GGA-PBE run on Y2PS in P4/mmm finished: volume = 22 A^3/atom
EAM (force field) run on Au3Ag2 in Immm finished: volume = 17 A^3/atom
GGA-PBEsol run on anti-CdCl2-type cesium monoxide in R-3m finished: volume = 34 A^3/atom; vs experiment: volume = 33.10 Å³/atom (diffraction)
EAM (force field) run on Pd2PtNi12 in C2/m finished: volume = 12 A^3/atom
PET-MAD-S 1.6 (machine-learned potential) run on NaSn2As2 in C2/m finished: volume = 26 A^3/atom; vs experiment: NaSn2As2 (R-3m): volume = 25.55 Å³/atom (diffraction)
r²SCAN run on luzonite-type InGa3As4 finished: volume = 24 A^3/atom
MACE-MPA-0 (machine-learned potential) run on orthorhombic Bi2Se3 in Pnma finished: volume = 30 A^3/atom; vs experiment: volume = 28.11 Å³/atom (diffraction)
GGA-PBEsol run on ditantalum carbide in R-3m finished: volume = 14 A^3/atom; vs experiment: Ta2C (P-3m1): volume = 13.77 Å³/atom (293 K, diffraction)
GGA-PBE run on B1 aluminium nitride finished: volume = 8 A^3/atom; vs experiment: AlN (P63mc): volume = 10.43 Å³/atom (diffraction)
GGA-PBE run on CoNiGeSi in Pmn21 finished: volume = 13 A^3/atom
rev-vdW-DF2 run on zirconium(II) iodide in Pmn2_1 finished: volume = 32 A^3/atom; vs experiment: volume = 31.73 Å³/atom (diffraction)
SevenNet-l3i5 (machine-learned potential) run on Cs2AgTiF6 in Fm-3m finished: volume = 23 A^3/atom
GGA-PBEsol run on Cd2ZnS3 in C2 finished: volume = 23 A^3/atom
PET-MAD-S 1.6 (machine-learned potential) run on Nb6CN2 in P312 finished: volume = 14 A^3/atom
SevenNet-l3i5 (machine-learned potential) run on Ru2NiSi6 in Immm (remark: doubtful: it relaxed to a cell whose proportions differ from the given one's by over 8%) finished: volume = 14 A^3/atom
GGA-PBE run on Zr2HfNbO8 in I-42m finished: volume = 11 A^3/atom
GGA-PBEsol run on AlI3O9 in P6_3 finished: volume = 14 A^3/atom
GGA-PBEsol run on MoRuNi in C2/m finished: volume = 13 A^3/atom
GGA-PBEsol run on Hf4Tl3 in P6/mmm finished: volume = 22 A^3/atom
r²SCAN run on TiTaNbC3 in P3m1 finished: volume = 11 A^3/atom
GGA-PBEsol run on CoAgCu in P3m1 (remark: not the ground state) finished: volume = 13 A^3/atom
GGA-PBE run on TlSe-type indium(II) telluride finished: volume = 34 A^3/atom; vs experiment: InTe (Fm-3m): volume = 29.22 Å³/atom (diffraction)
AM05 run on tin(II) sulfide in Pnma finished: volume = 24 A^3/atom; vs experiment: volume = 24.31 Å³/atom (diffraction)
GGA-PBEsol run on TaCu in R-3m finished: volume = 15 A^3/atom
MACE-MPA-0 (machine-learned potential) run on manganic phosphate in Cmcm finished: volume = 12 A^3/atom
MACE-MPA-0 (machine-learned potential) run on Cd2SnSiO6 in R3 finished: volume = 12 A^3/atom
GGA-PBE run on InScNBi in P3m1 finished: volume = 23 A^3/atom
GGA-PBEsol run on Cd3HgSTe2Se in Cm finished: volume = 30 A^3/atom
MACE-MPA-0 (machine-learned potential) run on CrTiHfN3 in Imm2 finished: volume = 10 A^3/atom
PET-MAD-S 1.6 (machine-learned potential) run on Pb2SeTe in P4/mmm finished: volume = 32 A^3/atom
GGA-PBEsol run on Cs2MgCdBr6 in P-3m1 finished: volume = 33 A^3/atom
PET-OMAD-S (machine-learned potential) run on In2BP3 in Imm2 finished: volume = 20 A^3/atom